Calculated properties

At the DD-RSH-CAM level, Zn_C in 4H-SiC in P6₃mc (2b site (1/3, 2/3, 0.44)) (remark: further charges may be stable) shows a transition level above valence band (+1/0) of 1.88 eV, a transition level below conduction band (+1/0) of 1.48 eV, a transition level above valence band (0/-1) of 2.50 eV, a transition level below conduction band (0/-1) of 0.86 eV, a transition level above valence band (-1/-2) of 2.97 eV and a transition level below conduction band (-1/-2) of 0.39 eV.

According to HSE06, the (001) surface of orthorhombic GeS in Pnma (S termination above Ge, from the bulk band edges) has an electron affinity of 4.1 eV. Experimentally, GeS (Pnma) has an electron affinity of 4.11 eV (photoemission ionisation energy minus band gap).

At the r²SCAN level, the (10-1) surface of Mn3Al2Si3 in P-1 (ending in MnAl over Si) shows a surface energy of 1.5 J/m².

According to r²SCAN+rVV10 with HSE06 band edges, Th_K in K₂ThSeS₂ in C2/m (2d site at (0, 0.5, 0.5)) has a zero phonon line (hole capture at charge +2) of 2.43 eV, a relaxation energy (hole capture at charge +2) of 0.33 eV, a mean phonon energy (hole capture at charge +2) of 27 meV, a lower bound on the Huang Rhys factor (hole capture at charge +2) of 12.2, a classical barrier to nonradiative capture (hole capture at charge +2) of 3.34 eV and an emission peak if radiative (hole capture at charge +2) of 2.10 eV.